Simulation summary

1. Ni7 Pt1 Si4 (space group P-3m1), under an applied pressure of 5 GPa: PBE lattice constant a 3.909 Å, lattice constant c 10.16 Å, density 8.868 g/cm³, mean distance to the nearest neighbour 2.337 Å, mean distance from the Pt site to its 14 nearest neighbours 2.661 Å
2. α-GeTe (space group R3m), -1% biaxial strain in the (11-20) plane: PBEsol lattice constant a 4.137 Å, lattice constant c 10.38 Å, density 6.439 g/cm³, mean distance to the nearest neighbour 2.817 Å, shortest distance from Te to its first shell of neighbours 2.817 Å, longest distance from Te to its first shell of neighbours 3.107 Å; vs expt.: unstrained GeTe (R3m): density 6.19 g/cm³ (298 K); unstrained GeTe (rhombohedral distorted rocksalt, R3m): a = 4.165, c = 10.67 Å (309 K, hexagonal setting, neutron powder diffraction)
3. MoGeSi (space group I4mm): PBEsol lattice constant a 3.246 Å, lattice constant c 8.013 Å, density 7.737 g/cm³, mean distance to the nearest neighbour 2.619 Å, shortest distance from Si to its first shell of neighbours 2.617 Å, longest distance from Si to its first shell of neighbours 2.737 Å
4. Hf1 O8 Ta1 Ti2 (space group Pmmm), (001)-plane biaxial strain: -1%: r2SCAN lattice constant a 3.045 Å, lattice constant b 6.562 Å, lattice constant c 6.734 Å, density 7.197 g/cm³, mean distance to the nearest neighbour 1.985 Å, shortest distance from Ti to its first shell of neighbours 1.950 Å
5. B2 Co1 Cr2 (space group Pnma): PBE lattice constant a 5.281 Å, lattice constant b 3.117 Å, lattice constant c 11.14 Å
6. wurtzite CdS: PBE lattice constant a 4.200 Å, lattice constant c 6.836 Å, density 4.594 g/cm³, mean distance to the nearest neighbour 2.568 Å, shortest distance from Cd to another atom 2.568 Å; vs expt.: a = 5.83 Å, density 4.82 g/cm³ (hexagonal, 298 K)
7. C1 N4 Ti4 V1 (space group Immm): r2SCAN lattice constant a 2.990 Å, lattice constant b 4.215 Å, lattice constant c 14.99 Å, density 5.456 g/cm³, mean distance to the nearest neighbour 2.104 Å, shortest distance from N to its first shell of neighbours 2.108 Å
8. Sb2Se3, sheet: LDA lattice constant a 3.948 Å, lattice constant b 9.596 Å, mean distance to the nearest neighbour 2.694 Å, height between the outermost atoms 6.167 Å